Calculated properties

- δ′-Ti2N, vanadium dopant on a Ti site, 12.5% V: r²SCAN lattice constant a 4.111 Å, lattice constant c 8.758 Å, mean distance from the doped site to its 3 nearest neighbours 1.998 Å, change in volume per atom -1.938 %
- TaPt2Se5Te (Cm), Sb substituting for Te, 1 in 6: r2SCAN+D3(BJ) lattice constant a 13.56 Å, lattice constant b 3.615 Å, lattice constant c 8.569 Å, mean distance from the doped site to its 3 nearest neighbours 2.800 Å, change in volume per atom 0.191 %
- SrCuMnSe3 (Cmcm): r²SCAN lattice constant a 3.980 Å, lattice constant b 13.27 Å, lattice constant c 9.937 Å, density 5.607 g/cm³, mean distance to the nearest neighbour 2.571 Å, shortest distance between two atoms 2.407 Å
- Rb2BaSn2Se4 (C2/m): r²SCAN lattice constant a 18.56 Å, lattice constant b 4.296 Å, lattice constant c 8.925 Å, density 4.573 g/cm³, mean distance to the nearest neighbour 2.937 Å, β of the conventional cell 118.4 °
- orthorhombic ordered PbSe0.5Te0.5 (Pmmn), I dopant on a Te site, 1 in 8: r²SCAN lattice constant a 4.423 Å, lattice constant b 7.713 Å, lattice constant c 7.723 Å, mean distance from the doped site to its 6 nearest neighbours 3.439 Å, change in volume per atom 1.040 %
- triclinic InSe3 (P1): HSE06+D3 lattice constant a 4.116 Å, lattice constant b 7.034 Å, lattice constant c 9.037 Å, density 4.918 g/cm³, mean distance to the nearest neighbour 2.444 Å, mean spacing of the layers 6.518 Å
- hexagonal NbAu2 (P6/mmm), Co dopant on an Au site, 1 in 18: r²SCAN lattice constant a 4.629 Å, lattice constant c 2.740 Å, mean distance from the doped site to its 11 nearest neighbours 2.789 Å, change in volume per atom -1.522 %
- La2SeSTe4, two-dimensional structure: r²SCAN lattice constant a 4.303 Å, height between the outermost atoms 9.024 Å
- Ba6Pt2Au (P-31m): r²SCAN lattice constant a 8.034 Å, lattice constant c 7.671 Å
- orthorhombic La2Pt3IrSn4 (C222): r²SCAN lattice constant a 6.457 Å, lattice constant b 6.482 Å, lattice constant c 10.76 Å
- tetragonal In12GaSn3 (P4/mmm): r²SCAN lattice constant a 4.878 Å, lattice constant c 17.45 Å
- CdHg7S3Te5 (P1), Cl substituting for Te (site 1 of 5), 1 in 10: r²SCAN lattice constant a 4.489 Å, lattice constant b 7.752 Å, lattice constant c 15.47 Å, mean distance from the doped site to its 4 nearest neighbours 2.982 Å, change in volume per atom 0.362 %
- wurtzite ZnTe (P63mc): HSE lattice constant a 4.337 Å, lattice constant c 7.129 Å; vs experiment: a = 4.31, c = 7.09 Å (hexagonal high-temperature form, high-temperature form, above 430 C)
- rhombohedral GaAl3P3Bi (R3m): HSE lattice constant a 8.041 Å, lattice constant c 9.827 Å, density 4.097 g/cm³, mean distance to the nearest neighbour 2.436 Å, mean distance from P to its 4 nearest neighbours 2.414 Å
- tetragonal MoPt5Cu4 (P4/mmm): r²SCAN lattice constant a 2.762 Å, lattice constant c 18.08 Å, density 15.95 g/cm³, mean distance to the nearest neighbour 2.648 Å, shortest distance between two atoms 2.617 Å
- rhombohedral Y2Ir3Zn (R-3m): r²SCAN lattice constant a 5.496 Å, lattice constant c 12.19 Å
- cubic IrNi7 (Fm-3m), Ag dopant on a Ni site (next to 2 Ir and 10 Ni), 1 in 28: GGA-PBEsol lattice constant a 7.093 Å, mean distance from the doped site to its 12 nearest neighbours 2.572 Å, change in volume per atom 1.805 %
- monoclinic CaAgGe2 (P21/m): r²SCAN lattice constant a 4.409 Å, lattice constant b 4.248 Å, lattice constant c 9.294 Å, density 5.734 g/cm³, mean distance to the nearest neighbour 2.630 Å, β of the conventional cell 102.7 °
- tetragonal MgAg2GeS4 (I-4): HSE lattice constant a 5.774 Å, lattice constant c 10.84 Å
- monoclinic Pb4CdSe2Te3 (Cm), S dopant on a Se site (next to 3 Cd and 3 Pb), 1 in 6: GGA-PBEsol lattice constant a 7.612 Å, lattice constant b 4.388 Å, lattice constant c 18.01 Å, mean distance from the doped site to its 6 nearest neighbours 2.920 Å, change in volume per atom -0.663 %
- orthorhombic Gd3AlO (C222): GGA-PBEsol lattice constant a 6.683 Å, lattice constant b 6.686 Å, lattice constant c 4.725 Å
- monoclinic ScHf2Cu9 (C2/m): r²SCAN lattice constant a 8.500 Å, lattice constant b 4.905 Å, lattice constant c 8.570 Å
- AlB2-type TiB2, Pb dopant on a Ti site, 12.5% Pb: r²SCAN lattice constant a 3.035 Å, lattice constant c 3.415 Å, mean distance from the doped site to its 12 nearest neighbours 2.561 Å, change in volume per atom 6.725 %
- β-MoB2 (R-3m): r²SCAN lattice constant a 3.013 Å, lattice constant c 20.88 Å; vs experiment: a = 3.01 Å (synchrotron XRD at 0.3 GPa)
- monoclinic LaSbO4 (C2/c), Bi dopant on a La site, 1 in 8: r²SCAN lattice constant a 7.192 Å, lattice constant b 11.30 Å, lattice constant c 5.094 Å, mean distance from the doped site to its 8 nearest neighbours 2.557 Å, change in volume per atom -0.390 %
- V4AlS8 (F-43m), O substituting for S (3-fold site), 12.5% O: r²SCAN (remark: doubtful: the cells may be in different spin or electronic states, so their differences needn't come from the stated change) lattice constant a 9.654 Å, mean distance from the doped site to its 3 nearest neighbours 1.937 Å, change in volume per atom 0.636 %
- L12 Cu3Zn, Ni dopant on a Cu site, 1 in 24: r²SCAN lattice constant a 3.625 Å, mean distance from the doped site to its 12 nearest neighbours 2.550 Å, change in volume per atom -0.461 %
- monoclinic Ag2CdSnSe4 (Pm), Zn dopant on a Cd site, 1 in 4: r²SCAN lattice constant a 7.035 Å, lattice constant b 4.189 Å, lattice constant c 7.545 Å, mean distance from the doped site to its 4 nearest neighbours 2.453 Å, change in volume per atom -1.691 %
- LaNiBi (P63/mmc), P substituting for Bi, 1 in 12: r²SCAN lattice constant a 4.477 Å, lattice constant c 17.04 Å, mean distance from the doped site to its 3 nearest neighbours 2.257 Å, change in volume per atom -1.684 %
- orthorhombic Cd2ZnO3 (Imm2), S dopant on an O site (next to 3 Cd and 1 Zn), 6.67% S: HSE lattice constant a 3.471 Å, lattice constant b 10.58 Å, lattice constant c 4.943 Å, mean distance from the doped site to its 4 nearest neighbours 2.425 Å, change in volume per atom 2.908 %
- monoclinic CoSBr (C2/m): r2SCAN+rVV10 lattice constant a 12.92 Å, lattice constant b 3.330 Å, lattice constant c 5.982 Å, density 4.911 g/cm³, mean distance to the nearest neighbour 2.281 Å, β of the conventional cell 116.1 °
- trigonal InGa5Al2N8 (P3m1): r²SCAN lattice constant a 3.203 Å, lattice constant c 20.93 Å